GLLB-SC gives Al3Ga2N7Sc2 in Cm ((001) plane strained biaxially by -3.6%, remaining dimensions unchanged) a calculated direct gap Eg,dir of 4.402 eV.
HSE06 predicts that BST 50/50 in Amm2 (uniaxially strained by +1% along [100]) has a calculated direct gap Eg,dir of 3.735 eV. As measured, BaSrTi2O6 (alloy, Pm-3m) has a smallest direct gap of 3.96 eV (film, optical transmittance).